Calculated properties

| crystal | symmetry | case | theory | atomic volume [Å^3/atom] | experiment |
|---|---|---|---|---|---|
| Ti4N3O | Cmmm, no. 65 | - | HSE | 9 | - |
| In3AlN2Sb2 | Pmm2, no. 25 | - | GGA-PBEsol | 22 | - |
| InGa4N5 | R3m, no. 160 | - | PET-MAD-S 1.6+D3(BJ) (machine-learned potential) | 12 | - |
| Hf2ScCu3Al6 | C2/m, no. 12 | - | optPBE-vdW | 16 | - |
| ZrNbC2 | R-3m | - | PET-OMat-S (machine-learned potential) | 12 | - |
| Ca2SiAl | Cmcm, no. 63 | - | PET-OMAD-S (machine-learned potential) | 23 | - |
| MgTiAg4 | Cmmm | - | PET-OMAD-S (machine-learned potential) | 17 | - |
| zinc-blende gallium antimonide | F-43m, no. 216 | 3 GPa | LDA | 26 | - |
| NaIn2GaI4 | P2/m, no. 10 | uniaxial strain ∥ [001]: +0.75% | PET-MAD-S 1.6 (machine-learned potential) | 38 | - |
| thionyl dichloride | P21/m, no. 11 | 2 GPa | HSE06+D3(BJ) | 21 | - |
| K2SeS | P63mc, no. 186 | under biaxial strain of +3% in the (0001) plane | LDA | 30 | - |
| α-N | Pa-3 | - | PET-OMat-S+D3(BJ) (machine-learned potential) | 21 | - |
| HT-LCO | - | uniaxial strain ∥ [1-100]: +3.6% | SCAN+rVV10 | 8 | unstrained LiCoO2 (R-3m): volume 8.06 Å³/atom (diffraction) |
| Mg2BN2I | C2/c, no. 15 | - | GGA-PBEsol | 16 | - |
| V3PdCu | Fmm2, no. 42 | - | r2SCAN+SOC | 13 | - |
| 2H-indium(III) arsenide | - | uniaxial strain ∥ [11-20]: -1% | GGA-PBEsol | 28 | unstrained InAs (F-43m): volume 27.79 Å³/atom (diffraction) |